DFT results

| formula | symmetry | case | functional | result | experiment |
|---|---|---|---|---|---|
| BaTiO3 | #221 | - | DFT (PBE) | average volume per atom 13.1 Å3/atom | volume = 13.14 Å³/atom (298 K, diffraction) |
| AlSbO4 | #154 | - | DFT (PBEsol) | lattice parameter a 5.192 Å; lattice parameter c 11.83 Å; mass per unit volume 3.838 g/cc; mean distance to the closest neighbouring atom 1.782 Å | - |
| LuGaGe | #187 | - | MACE-MPA-0 (machine-learned potential) | minimum optical phonon frequency ω_min at the Γ point (imaginary modes negative) -72.39 cm⁻¹ | - |
| K2SrH2Br2 | #123 | - | AM05+U | harmonic average of the effective mass of holes over crystal directions 1.124 m₀ | - |
| NbWMo2S8 | Pmm2 | +2.4% uniaxial strain along [100] | rev-vdW-DF2 | lattice parameter a 3.288 Å; lattice constant b 12.13 Å; lattice parameter c 5.532 Å; mass per unit volume 5.456 g/cc; mean distance to the closest neighbouring atom 2.418 Å; distance from niobium to the closest atom in its first coordination shell 2.451 Å | - |
| LuScSi2O7 | #5 | +1.8% shear strain between [010] and [001] | r2SCAN meta-GGA | harmonic average of the effective mass of holes over crystal directions 3.066 m₀; strain energy per atom 0.957 meV per atom; shear stress σs 1.423 GPa | - |
| CaF2-type PtIn2 | - | - | r2SCAN meta-GGA | density of states within about 0.2 eV of the Fermi energy 0.376 states/eV per atom; mean Fermi speed 11.64 10⁵ m/s | - |
| In2BAlN4 | #82 | - | r2SCAN meta-GGA | average volume per atom 11.2 Å3/atom | - |
| Mg3Zn5O8 | #156 | +3% uniaxial strain along [1-100] | DFT (PBEsol) | average volume per atom 11.9 Å3/atom | - |
| TaWMo2Se8 | #187 | -2.4% biaxial strain in the (0001) plane | PBE+D3(BJ) | average volume per atom 19.4 Å3/atom | - |
| rock-salt InN | Fm-3m | at 10 GPa | DFT (PBEsol) | lattice parameter a 4.577 Å; mass per unit volume 8.927 g/cc; mean distance to the closest neighbouring atom 2.288 Å; average In-site bond length (6 nearest neighbors) 2.288 Å | InN (P63mc) at ambient pressure: density = 6.81 g/cm³ (298 K) |
| Y2InN3 | Immm | - | DFT (PBE) | average volume per atom 14.2 Å3/atom | - |